First-principles data

In experiments on YbAs (Fm-3m), the bulk modulus is 85 GPa (295 K, synchrotron powder X-ray diffraction under pressure). We ran vdW-DF2 on B1 YbAs and found that its bulk modulus B_0 is 50 GPa.
When sanmartinite (ZnWO4) is calculated with r²SCAN, the electronic part of the relative permittivity (ε_el) is 4.85.
When CeS (Fm-3m) is measured, the ordered moment is 0.57 μB (for Ce). We ran MS2 on cubic CeS [Fm-3m] and found that its spin moment of cerium is 1.02 Bohr magnetons.
Experimentally, CoP (Pnma) has a volume of 11.66 Å³/atom (diffraction). We ran GGA-PBEsol on orthorhombic CoP [Pnma] and found that its volume per atom is 11.1 Å^3/atom.
In experiments on LaRhO3 (Pnma), the band gap is 1.6 eV. We ran LC-ωPBE on orthorhombic LaRhO3 [Pnma] (geometry: r2SCAN) and found that its computed band-gap energy is 7.71 eV.
In experiments on Ti4Ni2O (Fd-3m), the volume is 12.98 Å³/atom (diffraction). We ran r2SCAN0 on Ti4Ni2O [Fd-3m] and found that its volume per atom is 12.7 Å^3/atom.
When BaYb2CuO5 [Pnma] is calculated with GGA-PBEsol, the net magnetization is 0.12 μB per atom.
In experiments on TaV2 (Fd-3m), the volume is 15.29 Å³/atom (diffraction). We ran MS2 on C15 Laves phase TaV2 and found that its volume per atom is 14.7 Å^3/atom.
We ran HSE on Tb4GaSbS9 [Aea2] and found that its E_f is -1.74 eV atom⁻¹.
In experiments on Cu3Au (Pm-3m), the C44 is 66.3 GPa (single crystal). We ran HSE on auricupride (Cu3Au) and found that its elastic stiffness coefficient c33 is 164 GPa, its elastic stiffness coefficient c44 is 66.9 GPa and its elastic stiffness coefficient c66 is 66.9 GPa.
Measurements on Sr2MgSi2O7 (P-421m) find a = 8.011, c = 5.164 Å (295 K, powder XRD). When Sr-åkermanite (Sr2MgSi2O7) [P-421m] is calculated with MS2, the a is 8.007 angstrom and the cell parameter along the c axis is 5.160 angstrom.
In experiments on KSi2P3 (C2/c), the volume is 22.44 Å³/atom (296 K, diffraction). We ran optB88-vdW on monoclinic KSi2P3 [C2/c] and found that its volume per atom is 22.7 Å^3/atom.